{"formula": "ZrTiN2", "sg": "P4/mmm", "xc": "LDA", "ρ_calc [g/cm3]": 6.617, "average nearest-neighbor distance [angstrom]": 2.181, "a [angstrom]": 3.100, "c lattice constant [angstrom]": 4.363, "closest interatomic contact involving titanium [angstrom]": 2.181}
{"formula": "Ag3VO4", "sg": "I-42m", "xc": "r2SCAN", "ρ_calc [g/cm3]": 6.002, "average nearest-neighbor distance [angstrom]": 1.946, "a [angstrom]": 4.973, "c lattice constant [angstrom]": 9.813, "average Ag-site bond length (4 nearest neighbors) [angstrom]": 2.318}
{"formula": "ScZrPd4", "sg": "F-43m, cubic", "xc": "PBEsol", "ρ_calc [g/cm3]": 9.233, "average nearest-neighbor distance [angstrom]": 2.763, "a [angstrom]": 7.394, "average Pd-site bond length (6 nearest neighbors) [angstrom]": 2.614}
{"formula": "SrMgPt6O8", "sg": "Pm-3, cubic", "xc": "PBE", "ρ_calc [g/cm3]": 11.74, "average nearest-neighbor distance [angstrom]": 2.129, "a [angstrom]": 5.844, "average Sr-site bond length (8 nearest neighbors) [angstrom]": 2.702}
{"formula": "zinc manganese oxide", "sg": "I41/a, tetragonal", "xc": "r2SCAN", "remark": "not the ground state", "ρ_calc [g/cm3]": 5.292, "average nearest-neighbor distance [angstrom]": 1.938, "a [angstrom]": 6.053, "c lattice constant [angstrom]": 8.195, "average Zn-site bond length (4 nearest neighbors) [angstrom]": 1.987, "lab value": "ZnMn2O4 (hetaerolite, I41/amd): density = 5.18 g/cm³"}
{"formula": "BiNbTe2", "sg": "P-3m1, trigonal", "xc": "PBE", "ρ_calc [g/cm3]": 8.235, "average nearest-neighbor distance [angstrom]": 2.995, "a [angstrom]": 3.579, "c lattice constant [angstrom]": 10.13, "average Bi-site bond length (6 nearest neighbors) [angstrom]": 3.579}
{"formula": "MgNiS2", "sg": "Fd-3m, cubic", "xc": "LDA", "ρ_calc [g/cm3]": 4.189, "average nearest-neighbor distance [angstrom]": 2.395, "a [angstrom]": 9.772, "average Mg-site bond length (6 nearest neighbors) [angstrom]": 2.552}
{"formula": "HfZrTi2Cr8", "sg": "P3m1, trigonal", "xc": "PBE", "ρ_calc [g/cm3]": 7.590, "average nearest-neighbor distance [angstrom]": 2.566, "a [angstrom]": 4.980, "c lattice constant [angstrom]": 7.959, "average Cr-site bond length (first coordination sphere) [angstrom]": 2.655}
{"formula": "B2 ruthenium monosilicide", "xc": "r2SCAN", "ρ_calc [g/cm3]": 8.645, "average nearest-neighbor distance [angstrom]": 2.526, "a [angstrom]": 2.916, "closest interatomic contact involving ruthenium [angstrom]": 2.526, "lab value": "density = 8.5 g/cm³ (β, B2), a = 2.913 Å (powder)"}
{"formula": "AuCu2In3", "sg": "P-3m1, trigonal", "xc": "PBEsol", "ρ_calc [g/cm3]": 9.523, "average nearest-neighbor distance [angstrom]": 2.607, "a [angstrom]": 4.196, "c lattice constant [angstrom]": 15.29, "average In-site bond length (6 nearest neighbors) [angstrom]": 2.739}
{"formula": "HgCu2", "sg": "P-3m1, trigonal", "xc": "PBE", "ρ_calc [g/cm3]": 11.38, "average nearest-neighbor distance [angstrom]": 2.610, "a [angstrom]": 2.948, "c lattice constant [angstrom]": 6.356, "average Hg-site bond length (12 nearest neighbors) [angstrom]": 2.890}
{"formula": "calcite-type manganous carbonate", "xc": "r2SCAN", "remark": "not the ground state", "ρ_calc [g/cm3]": 3.723, "average nearest-neighbor distance [angstrom]": 1.471, "a [angstrom]": 4.780, "c lattice constant [angstrom]": 15.54, "average Mn-site bond length (6 nearest neighbors) [angstrom]": 2.188, "lab value": "density = 3.67 g/cm³ (rhodochrosite), a = 4.775, c = 15.648 Å (single crystal, single-crystal X-ray diffraction)"}